Zn₄SnSe₅ (I4/mmm) / WC / density of states within about 0.2 eV of the Fermi energy: 0.183 states/eV per atom
Ge3Si (P3m1) / PBE+D3(BJ) / lowest zone-center optical phonon frequency (negative if imaginary): 53.13 cm-1
wurtzite-derived MgGeN₂ / HSE06@PBE / calculated electronic band gap: 4.1 eV; vs experiment: MgGeN2 (Pna21): band gap = 4.28 eV (film, optical transmittance)
Pd2AuIn2 (P3m1) / PBEsol / atomic volume: 19 Å^3/atom
HfTaC2 (P4/mmm), on the lattice of TiTaC2 / PBEsol / density of states within about 0.2 eV of the Fermi energy: 0.249 states/eV per atom / mean Fermi speed: 8.314 10⁵ m/s
Si₂GeSn (P-4m2), -3% strain along the [001] axis, no transverse cell relaxation / MACE-MPA-0 (machine-learned potential) / E_strain: 7.517 meV atom⁻¹ / σ_uniaxial (tensile > 0): -3.379 GPa
Cr2W3N5 (P-6m2) / PET-OMat-S (machine-learned potential) / isotropic shear modulus μ (Hill approximation): 89.33 GPa / Hill-averaged Young's modulus: 237.6 GPa / elastic modulus C11: 460.0 GPa / elastic modulus C12: 119.3 GPa / elastic modulus C13: 91.93 GPa / elastic modulus C33: 570.0 GPa
Hf₂ZrGeO₈ (C222) / MACE-MPA-0 (machine-learned potential) / atomic volume: 14 Å^3/atom
Ge3Si3N8 (R3), -2.4% uniaxial strain along [0001] / MACE-MPA-0 (machine-learned potential) / E_strain: 7.654 meV atom⁻¹ / σ_uniaxial (tensile > 0): -9.669 GPa
FePtNi₃ (I4mm) / PET-OMat-S (machine-learned potential) (remark: without LO-TO splitting) / top zone-centre optical mode: 266 cm-1
Ag₂Ga₂SeS₃ (P1) / PBEsol / calculated electronic band gap: 0.8 eV
A15 Nb₃Pt, under biaxial strain of +3% in the (111) plane, other dimensions fixed / r²SCAN / average nearest-neighbour interatomic distance: 2.709 angstrom / shortest Pt–neighbor distance in the first coordination shell: 2.928 angstrom / longest Pt–X distance (X = first-shell neighbor): 2.967 angstrom
cubic AlP, under biaxial strain of +2.25% in the (001) plane, other dimensions fixed / RPBE / E_strain: 11.35 meV atom⁻¹ / average in-plane normal stress (+ tensile, − compressive): 3.691 GPa
Hf2GeSiO8 (I-4), +1.6% biaxial strain in the (001) plane / PBEsol (remark: doubtful) / E_strain: 7.597 meV atom⁻¹
ScBi (Fm-3m), in the ScSb lattice / PET-OMAD-S (machine-learned potential) / bulk modulus B0: 83 GPa
Co₃PdB₂ (Fmm2), -3% axial strain in the [001] direction / PBEsol / atomic volume: 9 Å^3/atom
PbSnS₂ (R-3m) / PET-OMat-S (machine-learned potential) (remark: without LO-TO splitting) / top zone-centre optical mode: 220 cm-1
Ga₂AlN₃ (P3m1) / HSE06@PBE / calculated direct band gap: 3.839 eV; vs experiment: Ga2AlN3 (alloy, P63mc): band gap = 4.09 eV (film, photoluminescence peak)
VNbO₄ (P-4m2), in the LuNbO₄ lattice / PBEsol / average nearest-neighbour interatomic distance: 1.979 angstrom / average distance from the V site to its 4 nearest neighbors: 1.995 angstrom
FeCo₂Ni (C2/m), +1.5% axial strain in the [010] direction / PET-OMat-S (machine-learned potential) / atomic volume: 11 Å^3/atom
SiGe (P3m1), +3% equibiaxial strain in (11-20) / PBEsol / a-axis lattice constant: 4.010 angstrom / c-axis length: 19.79 angstrom / density: 3.723 g/cm³ / average nearest-neighbour interatomic distance: 2.420 angstrom / shortest Si–neighbor distance in the first coordination shell: 2.394 angstrom / longest Si–X distance (X = first-shell neighbor): 2.464 angstrom
Zr₄Al₂CN (P-3m1), -4.5% axial strain in the [11-20] direction / PBE / calculated electronic band gap: 0.0 eV
Cu₃Mg₂CdAs₄ (P-42m) / TPSS / calculated electronic band gap: 0.0 eV
VTa₃P₄ (Pmm2) / PBEsol (remark: doubtful: it includes the strain energy of another functional's geometry) / E_f: -1.0 eV per atom